Calculated properties

Calculations on BaSrFeRuO6 [F-43m] (1 + 1 superlattice) with HSE06 (remark: not the ground state) yield a density ρ of 6.381 g/cm³, an average nearest-neighbor distance of 2.124 Å, a lattice constant a of 7.923 Å, a mean interatomic distance between strontium and its 12 nearest neighbouring atoms of 2.802 Å and a mean interatomic distance between barium and its 12 nearest neighbouring atoms of 2.802 Å. With r2SCAN, we obtain for MgMnSe₂ [P4/nmm] (SL with (m, n) = (4, 4)) (remark: not the ground state) a density ρ of 4.816 g/cm³, an average nearest-neighbor distance of 2.731 Å, a lattice constant a of 3.867 Å, a c-axis lattice parameter of 21.88 Å, a mean interatomic distance between magnesium and its 6 nearest neighbouring atoms of 2.735 Å and a mean interatomic distance between manganese and its 6 nearest neighbouring atoms of 2.733 Å. Calculations on Mo2Ni3Pt3 [R-3m] (1 + 1 superlattice) with PBEsol yield a density ρ of 14.66 g/cm³, an average nearest-neighbor distance of 2.653 Å, a lattice constant a of 5.385 Å, a c-axis lattice parameter of 12.90 Å, a mean interatomic distance between platinum and its 12 nearest neighbouring atoms of 2.673 Å and a mean interatomic distance between nickel and its 12 nearest neighbouring atoms of 2.673 Å. Calculations on NbSiAs [P4/nmm] with r2SCAN yield a density ρ of 6.704 g/cm³, an average nearest-neighbor distance of 2.611 Å, a lattice constant a of 3.501 Å, a c-axis lattice parameter of 7.917 Å and a mean interatomic distance between silicon and its 8 nearest neighbouring atoms of 2.572 Å. Experiment gives it a = 3.491, c = 7.899 Å. Calculations on CsGdSe2 [R-3m] with PBEsol yield a density ρ of 5.832 g/cm³, an average nearest-neighbor distance of 3.055 Å, a lattice constant a of 4.233 Å, a c-axis lattice parameter of 24.67 Å and a mean interatomic distance between selenium and its 3 nearest neighbouring atoms of 2.892 Å. Calculations on Pt3Mg2In [P4/mmm] with r2SCAN yield a density ρ of 12.70 g/cm³, an average nearest-neighbor distance of 2.768 Å, a lattice constant a of 3.324 Å, a c-axis lattice parameter of 8.864 Å and a mean interatomic distance between platinum and its 8 nearest neighbouring atoms of 2.776 Å. With PBEsol, we obtain for Mn₃Ni [P6̄m2] a density ρ of 9.017 g/cm³, an average nearest-neighbor distance of 2.425 Å, a lattice constant a of 2.445 Å, a c-axis lattice parameter of 7.950 Å and a mean interatomic distance between nickel and its 12 nearest neighbouring atoms of 2.451 Å. With PBEsol, we obtain for CoPdPt6Si2Ge2 [P1] (2 + 2 superlattice) a density ρ of 14.72 g/cm³, an average nearest-neighbor distance of 2.402 Å, a lattice constant a of 6.067 Å, a b-axis lattice constant of 7.454 Å, a c-axis lattice parameter of 7.670 Å and a mean interatomic distance between germanium and its 7 nearest neighbouring atoms of 2.523 Å. Calculations on LiCuSiS₃ [P1] (SL with (m, n) = (1, 1)) with PBEsol yield a density ρ of 2.999 g/cm³, an average nearest-neighbor distance of 2.186 Å, a lattice constant a of 6.278 Å, a b-axis lattice constant of 6.364 Å, a c-axis lattice parameter of 6.485 Å and a mean interatomic distance between copper and its 4 nearest neighbouring atoms of 2.303 Å. With r2SCAN, we obtain for PtMn2Ni2 [P4/n] (2 + 2 superlattice) a density ρ of 12.25 g/cm³, an average nearest-neighbor distance of 2.428 Å, a lattice constant a of 5.652 Å, a c-axis lattice parameter of 7.171 Å, a mean interatomic distance between nickel and its 12 nearest neighbouring atoms of 2.543 Å and a mean interatomic distance between manganese and its 12 nearest neighbouring atoms of 2.510 Å. Calculations on V10PtRh [Pmma] (2 + 2 superlattice) with r2SCAN yield a density ρ of 8.408 g/cm³, an average nearest-neighbor distance of 2.556 Å, a lattice constant a of 4.215 Å, a b-axis lattice constant of 4.202 Å, a c-axis lattice parameter of 18.01 Å and a mean interatomic distance between rhodium and its 8 nearest neighbouring atoms of 2.592 Å. With PBEsol, we obtain for Gd2SbO2 [I4/mmm] a density ρ of 7.941 g/cm³, an average nearest-neighbor distance of 2.486 Å, a lattice constant a of 3.841 Å, a c-axis lattice parameter of 13.28 Å and a mean interatomic distance between antimony and its 20 nearest neighbouring atoms of 3.692 Å. As measured, it has a = 3.89 Å (single crystal, 293 K, single-crystal X-ray diffraction). With r2SCAN, we obtain for CaCoRuSiGe [P4mm] (SL with (m, n) = (1, 1)) a density ρ of 6.073 g/cm³, an average nearest-neighbor distance of 2.490 Å, a lattice constant a of 4.036 Å, a c-axis lattice parameter of 10.10 Å, a mean interatomic distance between cobalt and its 4 nearest neighbouring atoms of 2.317 Å and a mean interatomic distance between ruthenium and its 4 nearest neighbouring atoms of 2.387 Å. With PBEsol, we obtain for Mn₁₀FeCo [Cmmm] (SL with (m, n) = (1, 1)) (remark: doubtful) a density ρ of 8.699 g/cm³, an average nearest-neighbor distance of 2.434 Å, a lattice constant a of 3.480 Å, a b-axis lattice constant of 10.61 Å, a c-axis lattice parameter of 6.866 Å and a mean interatomic distance between cobalt and its 12 nearest neighbouring atoms of 2.444 Å. Calculations on Sc₃BiSe₂ [Immm] with r2SCAN yield a density ρ of 6.117 g/cm³, an average nearest-neighbor distance of 2.758 Å, a lattice constant a of 3.987 Å, a b-axis lattice constant of 5.703 Å, a c-axis lattice parameter of 11.98 Å and a mean interatomic distance between selenium and its 6 nearest neighbouring atoms of 2.793 Å. Calculations on HfTiI₅Br [Amm2] (SL with (m, n) = (2, 2)) with rev-vdW-DF2 yield a density ρ of 5.581 g/cm³, an average nearest-neighbor distance of 2.759 Å, a lattice constant a of 12.67 Å, a b-axis lattice constant of 12.50 Å, a c-axis lattice parameter of 7.069 Å and a mean interatomic distance between titanium and its 7 nearest neighbouring atoms of 2.814 Å. Calculations on Ti₂Mn [I4/mmm] with r2SCAN yield a density ρ of 5.740 g/cm³, an average nearest-neighbor distance of 2.554 Å, a lattice constant a of 3.018 Å, a c-axis lattice parameter of 9.572 Å and a mean interatomic distance between manganese and its 8 nearest neighbouring atoms of 2.554 Å. With r2SCAN, we obtain for Sr₂FeCuO₄ [Amm2] (SL with (m, n) = (1, 1)) a density ρ of 5.118 g/cm³, an average nearest-neighbor distance of 2.066 Å, a lattice constant a of 3.943 Å, a b-axis lattice constant of 3.604 Å, a c-axis lattice parameter of 16.38 Å and a mean interatomic distance between copper and its 4 nearest neighbouring atoms of 1.970 Å. With r2SCAN, we obtain for CaCdO₂ [P4/mmm] (SL with (m, n) = (1, 1)) a density ρ of 5.735 g/cm³, an average nearest-neighbor distance of 2.369 Å, a lattice constant a of 3.358 Å, a c-axis lattice parameter of 4.737 Å, a mean interatomic distance between cadmium and its 6 nearest neighbouring atoms of 2.373 Å and a mean interatomic distance between calcium and its 6 nearest neighbouring atoms of 2.373 Å. With r2SCAN, we obtain for Zr3Ti3Sn2 [P-3m1] (2 + 2 superlattice) a density ρ of 6.742 g/cm³, an average nearest-neighbor distance of 2.973 Å, a lattice constant a of 6.121 Å, a c-axis lattice parameter of 9.939 Å, a mean interatomic distance between titanium and its 12 nearest neighbouring atoms of 3.017 Å and a mean interatomic distance between zirconium and its 12 nearest neighbouring atoms of 3.091 Å. With r2SCAN, we obtain for Ti2SeS [P-6m2] (1 + 1 superlattice) a density ρ of 5.380 g/cm³, an average nearest-neighbor distance of 2.512 Å, a lattice constant a of 3.342 Å, a c-axis lattice parameter of 6.599 Å, a mean interatomic distance between selenium and its 6 nearest neighbouring atoms of 2.594 Å and a mean interatomic distance between sulfur and its 6 nearest neighbouring atoms of 2.485 Å. With r2SCAN, we obtain for SnAu [P6/mmm] (SL with (m, n) = (2, 2)) a density ρ of 11.39 g/cm³, an average nearest-neighbor distance of 2.727 Å, a lattice constant a of 3.058 Å, a c-axis lattice parameter of 11.37 Å, a mean interatomic distance between tin and its 8 nearest neighbouring atoms of 3.033 Å and a mean interatomic distance between gold and its 8 nearest neighbouring atoms of 2.975 Å. When SnAu (δ, NiAs type, P63/mmc) is measured, the density is 11.74 g/cm³. Calculations on Sn2Bi2Te3Se3 [P-1] (2 + 2 superlattice) with r2SCAN+rVV10 yield a density ρ of 6.931 g/cm³, an average nearest-neighbor distance of 2.866 Å, a lattice constant a of 7.304 Å, a b-axis lattice constant of 8.402 Å, a c-axis lattice parameter of 10.20 Å and a mean interatomic distance between tellurium and its 6 nearest neighbouring atoms of 3.270 Å. With r2SCAN, we obtain for NaPoS₂ [I4₁/amd] a density ρ of 5.169 g/cm³, an average nearest-neighbor distance of 2.769 Å, a lattice constant a of 5.792 Å, a c-axis lattice parameter of 11.34 Å and a mean interatomic distance between sulfur and its 6 nearest neighbouring atoms of 2.877 Å.